First-principles data

Task: estimate the DFT (r2SCAN) result for the Mg_In defect (site 2 of 4) in As2In7P5 in I-4m2, No. 119 (1 in 14).
Answer: calculated max. energy gap near EF 0.790 eV and calculated E_LUMO − E_HOMO 0.000 eV

Q: What does DFT (PBEsol) give for a sheet of Mo3S2Se4?
A: The calculated max. energy gap near EF is 1.656 eV and the calculated E_LUMO − E_HOMO is 1.656 eV.

Task: estimate the hybrid DFT (HSE06) result for the Pb_Ge defect (site 2 of 6) in Ge8S3Se3Te2 in Cm, No. 8 (1 in 16).
Answer: calculated max. energy gap near EF 1.226 eV and calculated E_LUMO − E_HOMO 1.226 eV

Q: What does r2SCAN+rVV10 give for the V_Rh⁰ defect in H6LiRb2Rh in P-3m1, No. 164 (60-atom cell)?
A: The calculated max. energy gap near EF is 1.903 eV and the calculated E_LUMO − E_HOMO is 0.000 eV.

Q: What does MN15-L give for Al2Ca2Se5 in P-3m1, No. 164?
A: The calculated max. energy gap near EF is 1.987 eV and the calculated E_LUMO − E_HOMO is 1.987 eV.

Task: estimate the DD-r2SCANH result for the Pb_Y defect in AlN2Y in Pna21, No. 33 (1 in 8) (remark: doubtful).
Answer: calculated max. energy gap near EF 1.450 eV

Task: estimate the DFT-LDA result for the Ag_i⁰ defect in AgCa2Cl6Li in R3, No. 146 (30-atom cell).
Answer: calculated max. energy gap near EF 2.371 eV and calculated E_LUMO − E_HOMO 0.000 eV

Q: What does DFT (r2SCAN) give for the V_Ag⁰ defect in Ag2Br4Hg in I-42m, No. 121 (35-atom cell)?
A: The calculated max. energy gap near EF is 1.681 eV and the calculated E_LUMO − E_HOMO is 0.000 eV.

Q: What does DD-r2SCANH give for the V_Al⁰ defect (site 3 of 4) in ordered AlP0.25As0.75 in Pm, No. 6 (32-atom cell)?
A: The calculated max. energy gap near EF is 1.445 eV, the total spin magnetic moment of the cell is 3 μB and the maximum local spin moment is 0.300 μB.

Q: What does DFT (r2SCAN) give for the Rb_Sr defect in cubic double perovskite AlO6Sr2Ta (1 in 8)?
A: The calculated max. energy gap near EF is 4.226 eV and the calculated E_LUMO − E_HOMO is 0.000 eV.

Task: estimate the hybrid DFT (HSE06) result for Ba4GaO8Ta in Cmmm, No. 65.
Answer: calculated max. energy gap near EF 4.869 eV and calculated E_LUMO − E_HOMO 4.869 eV

Task: estimate the DFT (r2SCAN) result for the P_O defect in 2H-CuO2Sc in P63/mmc, No. 194 (1 in 16).
Answer: calculated max. energy gap near EF 1.885 eV and calculated E_LUMO − E_HOMO 0.000 eV
As measured, undoped CuO2Sc (3-layer polytype, R-3m) has an optical gap of 3.88 eV (powder, UV-vis absorption spectra).

Q: What does hybrid DFT (HSE06) give for the Pb_In defect in In2O5Sn in Cmcm, No. 63 (1 in 8)?
A: The calculated max. energy gap near EF is 1.905 eV and the calculated E_LUMO − E_HOMO is 0.000 eV.

Q: What does DD-RSH-CAM give for the Ni_Au defect in AuKRbSb in Amm2, No. 38 (1 in 8) (remark: doubtful: the step to a band edge, which was taken from another method's bands, may not hold here)?
A: The calculated max. energy gap near EF is 1.826 eV and the calculated E_LUMO − E_HOMO is 1.826 eV.

Task: estimate the hybrid DFT (HSE06) result for K3YV2O8 in P-3m1.
Answer: calculated max. energy gap near EF 4.938 eV and calculated E_LUMO − E_HOMO 4.938 eV

Q: What does hybrid DFT (HSE06) give for the Sb_As⁰ defect (site 3 of 5) in Al6As5Ga2Sb3 in Cm, No. 8 (48-atom cell)?
A: The calculated max. energy gap near EF is 0.823 eV and the calculated E_LUMO − E_HOMO is 0.823 eV.

Q: What does DD-r2SCANH give for Pd substituting for Si in orthorhombic MgSiN2 in Pna21 (1 in 8)?
A: The calculated max. energy gap near EF is 2.479 eV, the calculated E_LUMO − E_HOMO is 2.165 eV, the total spin magnetic moment of the cell is 2 μB and the maximum local spin moment is 0.824 μB.
Measurements on undoped MgSiN2 (Pna21) find a band gap of 5.6 eV (X-ray emission and absorption).

Task: estimate the DFT (r2SCAN) result for the Cu_i⁰ defect in FrLiPo in P4/nmm, No. 129 (24-atom cell).
Answer: calculated max. energy gap near EF 0.608 eV and calculated E_LUMO − E_HOMO 0.000 eV

Q: What does hybrid DFT (HSE06) give for In substituting for Si in Li4Ca2MgSi2N6 in C2/m (1 in 4)?
A: The calculated max. energy gap near EF is 3.421 eV, the calculated E_LUMO − E_HOMO is 0.233 eV, the total spin magnetic moment of the cell is 1 μB and the maximum local spin moment is 0.285 μB.

Task: estimate the hybrid DFT (HSE06) result for the Cl_Br defect in a sheet of Br2S2Zr (25% Cl).
Answer: calculated max. energy gap near EF 2.521 eV and calculated E_LUMO − E_HOMO 2.521 eV

Task: estimate the optB88-vdW result for Cd3Zn3SSe5 in P3m1.
Answer: calculated max. energy gap near EF 0.712 eV and calculated E_LUMO − E_HOMO 0.712 eV

Q: What does DD-r2SCANH give for the P_Sb defect in Cs2LiSb in Cmcm, No. 63 (1 in 8)?
A: The calculated max. energy gap near EF is 2.070 eV and the calculated E_LUMO − E_HOMO is 2.070 eV.

Task: estimate the DFT-LDA result for Y substituting for La in monoclinic LaTaO4 in P21/c (25% Y).
Answer: calculated max. energy gap near EF 3.435 eV and calculated E_LUMO − E_HOMO 3.435 eV

Q: What does rVV10 give for the V_Sb⁰ defect (next to 1 Se and 5 Te) in Sb2SeTe2 in P21/m, No. 11 (40-atom cell)?
A: The calculated max. energy gap near EF is 0.287 eV and the calculated E_LUMO − E_HOMO is 0.000 eV.
Measurements on undoped Sb2SeTe2 (alloy, R-3m) find a band gap of 0.38 eV (4.2 K, infrared transmission).